formula  space group  case  experiment  method  remark  result
ScCuMnGe₂  I-4m2  -  -  PET-OMat-S (machine-learned potential)  -  bulk modulus K 103 GPa
chalcopyrite zinc silicon arsenide  I-42d  at 1 GPa  ZnSiAs2 (I-42d) at ambient pressure: smallest direct gap 2.13 eV (300 K, A transition, electroreflectance)  DD-RSH-CAM  -  calculated direct band gap 1.764 eV
SrPAs  Cmcm  -  -  r²SCAN  doubtful  average DOS within approximately ±0.2 eV of the Fermi level 0.259 states/eV per atom
Hf2TeSeS8  P-1  -  -  r2SCAN+D3(BJ)  -  hole eff. mass (directional harmonic avg.) 0.326 m_e; highest phonon frequency at q = 0 for the cell used in the calculation 333.6 cm-1
VPb₂I₆  C2/m  -  -  rVV10  -  ΔE_f -0.90 eV per atom
Sc₄In₃N₇  R-3m  -  -  PET-OMat-S (machine-learned potential)  without LO-TO splitting  maximum zone-center phonon frequency (no LO-TO splitting) 612 cm-1
BaSrAgBi  F-43m  -  -  BLYP  without LO-TO splitting  maximum zone-center phonon frequency (no LO-TO splitting) 87 cm-1
ZnSnF6  R-3  -  volume 13.55 Å³/atom (diffraction)  GGA-PBEsol  -  cell volume per atom 13.7 Å³ per atom
SnZrSiGeO₇  P1  -  -  r2SCAN+rVV10  -  calculated band gap E_g 3.35 eV
PtCuSbS₂  Cmc2₁  -  -  GGA-PBEsol  without LO-TO splitting  maximum zone-center phonon frequency (no LO-TO splitting) 341 cm-1
PrRhSi  P4/nmm  -  -  GGA-PBEsol  -  average DOS within approximately ±0.2 eV of the Fermi level 2.030 states/eV per atom; spin polarisation near the Fermi level 85.57 %; maximum local spin moment 1.982 μB
Mg₃Se₂Te  Imm2  -  -  B3LYP  -  calculated direct band gap 3.325 eV